First-principles data

YFeSbO₆ [P312]
functional: r2SCAN+U
remark: without LO-TO splitting
highest zone-center phonon: 691 cm⁻¹

PtAuTeO6 [C2/c]
functional: r2SCAN
remark: without LO-TO splitting
highest zone-center phonon: 665 cm⁻¹

Tl2CaO2 [R-3m]
functional: r2SCAN+rVV10
remark: without LO-TO splitting
highest zone-center phonon: 458 cm⁻¹

LaCuMgSe₃ [P2₁/m]
functional: r2SCAN
remark: without LO-TO splitting
highest zone-center phonon: 247 cm⁻¹

chalcopyrite NaPN₂
functional: r2SCAN
remark: without LO-TO splitting
highest zone-center phonon: 1110 cm⁻¹

Ba3SnS4 [Pmm2]
functional: r2SCAN+rVV10
remark: without LO-TO splitting
highest zone-center phonon: 246 cm⁻¹

CaMgO₂ [Pmmn]
functional: r2SCAN
remark: without LO-TO splitting
highest zone-center phonon: 546 cm⁻¹

LiBaAgGeS₄ [I4̄]
functional: r2SCAN
remark: without LO-TO splitting
highest zone-center phonon: 389 cm⁻¹

InTaO₄ [C2/m]
functional: r2SCAN
remark: without LO-TO splitting
highest zone-center phonon: 910 cm⁻¹
experiment: InTaO4 (P2/c): highest zone-centre phonon 829 cm⁻¹ (powder, Raman scattering)

Ba₃SrRu₂O₉ [P3̄m1]
functional: r2SCAN
remark: without LO-TO splitting
highest zone-center phonon: 787 cm⁻¹

double perovskite NaGdMgWO₆
functional: r2SCAN
remark: without LO-TO splitting
highest zone-center phonon: 865 cm⁻¹

Ba₂CaTe₃ [P3̄m1]
functional: r2SCAN+rVV10
remark: without LO-TO splitting
highest zone-center phonon: 189 cm⁻¹

VMo₃ [Fm3̄m]
functional: r2SCAN
remark: without LO-TO splitting
highest zone-center phonon: 281 cm⁻¹

ZrPd [Cmcm]
functional: r2SCAN
remark: has imaginary modes; without LO-TO splitting
highest zone-center phonon: 184 cm⁻¹

Ba₄NdMn₃O₁₂ [R3̄m]
functional: r2SCAN+U
remark: without LO-TO splitting
highest zone-center phonon: 771 cm⁻¹

Zn₃B₇O₁₃F boracite
functional: r2SCAN
remark: without LO-TO splitting
highest zone-center phonon: 1406 cm⁻¹